According to DFT (PBEsol), CuSbF4 (Cmmm, No. 65) (at 2 GPa) has a computed energy band gap of 0.0 eV.
According to HSE06@PBE, rock-salt thallium iodide has a computed energy band gap of 2.5 eV. Measurements on TlI (Cmcm) find a band gap of 2.8 eV.
At the HSE06@PBE level, HfZr3O8 (Pmm2) (+2% uniaxial strain along [010]) shows a computed energy band gap of 6.1 eV.
According to LAK, HfZr2SiO8 (Amm2, No. 38) has a computed energy band gap of 4.3 eV.
According to r2SCAN0, InAlSb2 (Pmc2_1, No. 26) has a computed energy band gap of 2.2 eV.
At the GW (G0W0 from PBE) level, SnPtS4 (P-3m1) (+2% biaxial strain in the (0001) plane, other dimensions held) shows a computed energy band gap of 1.2 eV.
At the HSE06@PBE level, BeS (P63/mmc) shows a computed energy band gap of 2.3 eV. Measurements on BeS (F-43m) find a band gap of 5.5 eV.
At the HSE06@PBE level, ilmenite-type LiTaO3 (R-3) shows a computed energy band gap of 6.3 eV. When LiTaO3 (R3c) is measured, the band gap is 4.53 eV (powder, diffuse reflectance).
At the GFN1-xTB (tight binding) level, α-silicon nitride (-0.5% biaxial strain in the (0001) plane) shows a computed energy band gap of 5.2 eV. When unstrained Si3N4 (P31c) is measured, the optical gap is 5.6 eV (powder, diffuse reflectance edge).
According to LAK, ZrTiH2 (Pmmm, No. 47) (+2% biaxial strain in the (010) plane) has a computed energy band gap of 0.0 eV.
At the SCAN level, GeSi2C2Sn (Cm) shows a computed energy band gap of 0.0 eV.
At the PW91 level, Ba2La2MnO6 (I4/mmm, No. 139) (-0.5% uniaxial strain along [110]) shows a computed energy band gap of 0.0 eV.